Calculated properties

PET-OMat-S (machine-learned potential) predicts that Ni2LiAg3H4 (space group Amm2, no. 38) has a lowest optical-branch frequency at the BZ center (negative for an imaginary mode) of 45.23 cm^-1. r2SCAN predicts that BaCdVO4 (space group I4mm, no. 107) has a computed E_g of 0.0 eV. PET-OMAD-S+D3(BJ) (machine-learned potential) gives Sb2Te2ClI (space group P3m1) an elastic constant C44 of 17.89 GPa and a Hill-averaged Poisson ratio of 0.304. PBE+D3(BJ) predicts that TaPt3S6Se2 (space group P2/m, no. 10) (biaxially strained by -1% in the (100) plane) has a maximum distance from Pt to its first-shell neighbors of 2.536 Å and a strain perpendicular to the (100) plane of 1.346 %. MACE-MPA-0 (machine-learned potential) predicts that TiPdNi2Ge4 (space group Pm, no. 6) has an arithmetic mean of the Voigt and Reuss shear moduli of 32.45 GPa, a Hill Young's modulus E_H of 88.85 GPa, a Hill-averaged Poisson ratio of 0.369, a polycrystalline longitudinal sound velocity of 4.526 km/s, a transverse acoustic velocity v_T in polycrystalline form of 2.064 km/s and a θ_D^el of 278.9 K. PBE+D3(BJ) predicts that B3N2P (space group Amm2, no. 38) has a computed smallest direct gap of 0.820 eV. PBE+D3(BJ) predicts that 3R-MoSSe (space group R3m, no. 160) (-2% strain applied along the [11-20] axis) (remark: without LO-TO splitting) has a highest Γ-point phonon frequency of 440 cm^-1. In experiments on MoSSe (Janus 2H-type monolayer, P3m1), the highest zone-centre phonon is 444 cm⁻¹ (monolayer, 10 K, Raman). LDA gives ordered AlSe0.5S0.5 (space group P3m1, no. 156) (P = 4.5 GPa) an average volume per atom of 20 Å3/atom. PBEsol gives VPdTe2S2 (space group P2/m, no. 10) a density of states within about 0.2 eV of the Fermi energy of 0.614 states/eV per atom. LDA (VWN) gives ZrTaCl6 (space group Fm-3m, no. 225) a density of states within about 0.2 eV of the Fermi energy of 0.521 states/eV per atom. PBEsol gives ScPb2SbO6 (space group P4/mmm, no. 123) (-2% strain applied along the [110] axis) a conduction-band effective mass of 0.28 m_e. vdW-DF predicts that HfSSe (space group P3m1) (+1% biaxial strain in the (0001) plane) has a lowest optical-branch frequency at the BZ center (negative for an imaginary mode) of 91.22 cm^-1. PBE predicts that HfZrSi2 (space group Pmc21) (+0.8% biaxial strain in the (010) plane) has a unit-cell parameter a of 3.828 Å, a length of lattice vector b of 5.264 Å, a lattice parameter c of 7.017 Å, a D_calc of 7.655 g/cm^3, an average nearest-neighbor distance of 2.609 Å and a minimum first-shell distance around Hf of 2.734 Å. PBE gives KMnP (space group P4/nmm) (at 8 GPa) (remark: not the ground state) an average volume per atom of 17 Å3/atom. When KMnP (P4/nmm) at ambient pressure is measured, the volume is 23.36 Å³/atom (diffraction). PBE predicts that Hf2TiNbN4 (space group Pmn21, no. 31) (biaxially strained by +1% in the (001) plane) has a density of states within about 0.4 eV of the Fermi energy of 0.373 states/eV per atom, a total energy per atom referenced to zero strain of 3.850 meV atom⁻¹ and a mean biaxial stress (tension positive) of 5.767 GPa. PBEsol gives TiMoSi (space group P-62m, no. 189) (at the lattice parameters of TiCoSi) a computed E_g of 0.0 eV.